DFT results

- La1 Ni2 O1 P1 (Cmcm, no. 63): r2SCAN enthalpy of formation -1.6 eV/atom
- TaNb2W3 (Amm2): PET-OMAD-S (machine-learned potential) minimum optical phonon frequency ω_min at the Γ point (imaginary modes negative) 133.9 1/cm
- In1 Mo3 (Cmmm, no. 65), using the Nb3In cell parameters: r2SCAN average nearest-neighbor distance ⟨d_NN⟩ 2.807 angstrom, ⟨d⟩ from the Mo site to its 14 NNs 3.075 angstrom
- Al1 Cu2 Rh1 (P4/mmm, no. 123): MACE-MPA-0 (machine-learned potential) minimum optical phonon frequency ω_min at the Γ point (imaginary modes negative) 143.3 1/cm
- Ag1 Rb1 S1 (P4/nmm, no. 129): HSE06 calculated bandgap 1.6 eV
- ordered Sn0.4Si0.1Ge0.5 (R3m, no. 160), 1 GPa: HSE06 volume per atom 27 Å³ per atom
- ordered BeS0.5Se0.5 (P-4m2, no. 115), 4 GPa: HSE12s calculated E_g (direct) 3.523 eV
- N6 Nb5 V1 (R32, no. 155): PBEsol minimum optical phonon frequency ω_min at the Γ point (imaginary modes negative) 217.9 1/cm
- SrAl2S4 (I422): LDA calculated bandgap 3.6 eV
- Mo2 Ni1 Ru3 (P-6m2, no. 187): HSE06 (remark: without LO-TO splitting) top zone-centre optical mode 292 1/cm
- Ba1 I1 S1 (Immm, no. 71): r2SCAN volume per atom 40 Å³ per atom
- nitrogen (Immm, no. 71), 3 GPa: HSE06+D3(BJ) calculated E_g (direct) 9.101 eV [observed: N2 (Pa-3): optical gap = 8.5 eV (film, 6 K, VUV absorption)]